First-principles data

1. Gd₃CuO₆ (P1̄, no. 2): r²SCAN maximum local magnetic moment 6.85 Bohr magnetons, spontaneous magnetization 0.00 T, E(lowest non-FM order) − E(FM) -4 meV per magnetic atom
2. MnAsO₄ (P2₁/c, no. 14): r²SCAN maximum local magnetic moment 3.24 Bohr magnetons, spontaneous magnetization 0.00 T, E(lowest non-FM order) − E(FM) -1 meV per magnetic atom
3. Cu₃Cr₃Te₈ (R3̄m, no. 166): r²SCAN maximum local magnetic moment 3.04 Bohr magnetons, spontaneous magnetization 0.00 T, absolute value of the spin polarization at EF 0.00 %, E(lowest non-FM order) − E(FM) -14 meV per magnetic atom
4. FeCo₂ (I4/mmm, no. 139): r²SCAN maximum local magnetic moment 2.99 Bohr magnetons, spontaneous magnetization 2.26 T, absolute value of the spin polarization at EF 58 %, E(lowest non-FM order) − E(FM) 239 meV per magnetic atom
5. Sc₆Co₂In (Immm, no. 71): r²SCAN maximum local magnetic moment 0.79 Bohr magnetons, spontaneous magnetization 0.01 T, absolute value of the spin polarization at EF 4 %, E(lowest non-FM order) − E(FM) 4 meV per magnetic atom
6. α-NiMoO₄: r²SCAN maximum local magnetic moment 1.62 Bohr magnetons, spontaneous magnetization 0.00 T, E(lowest non-FM order) − E(FM) -1 meV per magnetic atom; vs measured: ordered moment = 1.45 μB (for Ni, 1.5 K, neutron powder diffraction)
7. Gd₃YO₆ (R3̄, no. 148): r²SCAN maximum local magnetic moment 6.85 Bohr magnetons, spontaneous magnetization 0.00 T, E(lowest non-FM order) − E(FM) -4 meV per magnetic atom
8. KCo₂N₂ (I4/mcm, no. 140): r²SCAN+rVV10 maximum local magnetic moment 1.05 Bohr magnetons, spontaneous magnetization 0.00 T, absolute value of the spin polarization at EF 0.00 %
9. V₆PdGa (Pm3̄, no. 200): r²SCAN maximum local magnetic moment 0.84 Bohr magnetons, spontaneous magnetization 0.00 T, absolute value of the spin polarization at EF 0.00 %, E(lowest non-FM order) − E(FM) -14 meV per magnetic atom
10. CeThN2 (R-3m): r²SCAN (remark: the magnetic order is undecided) maximum local magnetic moment 0.71 Bohr magnetons, spontaneous magnetization 0.00 T, absolute value of the spin polarization at EF 0.00 %, E(lowest non-FM order) − E(FM) -4 meV per magnetic atom
11. Ce₃BiO₄ (P4/mmm, no. 123): r²SCAN maximum local magnetic moment 0.62 Bohr magnetons, spontaneous magnetization 0.00 T, absolute value of the spin polarization at EF 0.00 %
12. Ruddlesden-Popper BaLa₂Fe₂O₇: r²SCAN maximum local magnetic moment 3.72 Bohr magnetons, spontaneous magnetization 0.00 T, E(lowest non-FM order) − E(FM) -339 meV per magnetic atom
13. SnVO4 (Cmmm): r²SCAN maximum local magnetic moment 0.82 Bohr magnetons, spontaneous magnetization 0.18 T, E(lowest non-FM order) − E(FM) 2 meV per magnetic atom
14. Mn₅PdS₈ (C2/m, no. 12): r²SCANh (remark: the magnetic order is undecided) maximum local magnetic moment 4.13 Bohr magnetons, spontaneous magnetization 0.00 T, E(lowest non-FM order) − E(FM) -45 meV per magnetic atom
15. CuMnO₂ (C2/m, no. 12): r²SCAN maximum local magnetic moment 3.26 Bohr magnetons, spontaneous magnetization 0.00 T, E(lowest non-FM order) − E(FM) -49 meV per magnetic atom; vs measured: ordered moment = 3.03 μB (for Mn, roughly, at 4 K, by neutron diffraction, on a powder)
16. Ag₆(PF₆)F₆ (R3̄, no. 148): r²SCAN (remark: the magnetic order is undecided) maximum local magnetic moment 0.11 Bohr magnetons, spontaneous magnetization 0.04 T, absolute value of the spin polarization at EF 93 %
17. MgIrBr₆ (C2, no. 5): r²SCAN maximum local magnetic moment 0.46 Bohr magnetons, spontaneous magnetization 0.05 T, E(lowest non-FM order) − E(FM) 6 meV per magnetic atom
18. Sr₄Os₆O₁₉ (I23, no. 197): r²SCAN maximum local magnetic moment 0.64 Bohr magnetons, spontaneous magnetization 0.00 T, E(lowest non-FM order) − E(FM) -57 meV per magnetic atom
19. VMn2B4 (Immm): r²SCAN maximum local magnetic moment 2.28 Bohr magnetons, spontaneous magnetization 0.93 T, absolute value of the spin polarization at EF 20 %, E(lowest non-FM order) − E(FM) 60 meV per magnetic atom
20. Ho₃WO₇ (C222₁, no. 20): r²SCAN+U (remark: 4f moments left out; the magnetic order is undecided) maximum local magnetic moment 0.44 Bohr magnetons, spontaneous magnetization 0.08 T, E(lowest non-FM order) − E(FM) 0.0 meV per magnetic atom
21. Sr3Cr2S6 (R-3c): r²SCAN maximum local magnetic moment 2.77 Bohr magnetons, spontaneous magnetization 0.00 T, E(lowest non-FM order) − E(FM) -31 meV per magnetic atom
22. τ-MnAl: r²SCAN maximum local magnetic moment 3.16 Bohr magnetons, spontaneous magnetization 0.00 T, absolute value of the spin polarization at EF 0.00 %, E(lowest non-FM order) − E(FM) -48 meV per magnetic atom; vs measured: MnAl (L1_0, P4/mmm): saturation magnetisation = 0.704 T; MnAl (τ, P4/mmm): ordered moment = 1.94 μB (for Mn)
23. NaMnCl3 (R-3): r²SCAN+U (remark: the magnetic order is undecided) maximum local magnetic moment 4.50 Bohr magnetons, spontaneous magnetization 0.00 T, E(lowest non-FM order) − E(FM) 0.0 meV per magnetic atom
24. Li2MnSnSe4 (I-4): r²SCAN maximum local magnetic moment 4.29 Bohr magnetons, spontaneous magnetization 0.00 T, E(lowest non-FM order) − E(FM) -6 meV per magnetic atom
25. SrCoF₅ (P2₁/c, no. 14): r²SCAN maximum local magnetic moment 3.05 Bohr magnetons, spontaneous magnetization 0.00 T, E(lowest non-FM order) − E(FM) -37 meV per magnetic atom
26. CeFe2GeC (Cmcm): r²SCAN maximum local magnetic moment 2.26 Bohr magnetons, spontaneous magnetization 0.00 T, absolute value of the spin polarization at EF 0.00 %, E(lowest non-FM order) − E(FM) -130 meV per magnetic atom
27. Mg3Mo2O7 (Cc): r²SCAN+U (remark: the magnetic order is undecided) maximum local magnetic moment 1.13 Bohr magnetons, spontaneous magnetization 0.36 T, E(lowest non-FM order) − E(FM) 0.0 meV per magnetic atom
28. Ni₃TeO₆ (R3, no. 146): r²SCAN (remark: the magnetic order is undecided) maximum local magnetic moment 1.63 Bohr magnetons, spontaneous magnetization 0.00 T, E(lowest non-FM order) − E(FM) -18 meV per magnetic atom; vs measured: ordered moment = 1.93 μB (for Ni, taken as equal on the three Ni sites, at 1.5 K, by neutron diffraction, on a powder)
29. Mg₄CoCu₃ (Pmm2, no. 25): r²SCAN maximum local magnetic moment 1.71 Bohr magnetons, spontaneous magnetization 0.15 T, absolute value of the spin polarization at EF 4 %, E(lowest non-FM order) − E(FM) 5 meV per magnetic atom
30. PbCr₂SeO₈ (Cmmm, no. 65): r²SCAN+U maximum local magnetic moment 2.41 Bohr magnetons, spontaneous magnetization 0.00 T, E(lowest non-FM order) − E(FM) -46 meV per magnetic atom
31. Mn8Ge (I4/mmm): GGA-PBEsol maximum local magnetic moment 1.37 Bohr magnetons, spontaneous magnetization 0.00 T, absolute value of the spin polarization at EF 0.00 %, E(lowest non-FM order) − E(FM) -19 meV per magnetic atom
32. Y₁₀Sn₃Te₃ (P6̄2m, no. 189): r²SCAN+rVV10 maximum local magnetic moment 0.29 Bohr magnetons, spontaneous magnetization 0.08 T, absolute value of the spin polarization at EF 6 %, E(lowest non-FM order) − E(FM) 7 meV per magnetic atom